Simulation summary

orthorhombic NiRh4Bi5 (Cmcm, #63) by r2SCAN+rVV10 => formation energy per atom -0.15 eV per atom
Ni3TlBiS2 (R-3m) by r2SCAN meta-GGA => formation energy per atom -0.32 eV per atom
monoclinic Cu3HgS8 (C2/m, #12), (010) slab by r2SCAN+rVV10 => surface formation energy 0.57 J/m²
orthorhombic CrSeI (Pmmn, #59), transition: either by HSE06 fit to orders, Monte Carlo => critical temperature of a spin model fitted to magnetic configurations computed with the HSE06 hybrid functional 173 K
SrCuN (P4/mmm), no spin by r2SCAN meta-GGA => volume per atom 17.7 Å3/atom; vs lab value: SrCuN (Pnma): volume = 17.92 Å³/atom (diffraction)
tetragonal Cu5RuO4 (P4/mmm, #123) by r2SCAN meta-GGA (remark: the magnetic order is undecided) => net spin moment 0.00 Bohr magnetons per atom
monoclinic CoMo6Te6 (C2/m, #12) by r2SCAN+rVV10 (remark: the magnetic order is undecided) => net spin moment 0.14 Bohr magnetons per atom
cubic Ac2Si3O9 (I23, #197) by r2SCAN meta-GGA => volume per atom 11.9 Å3/atom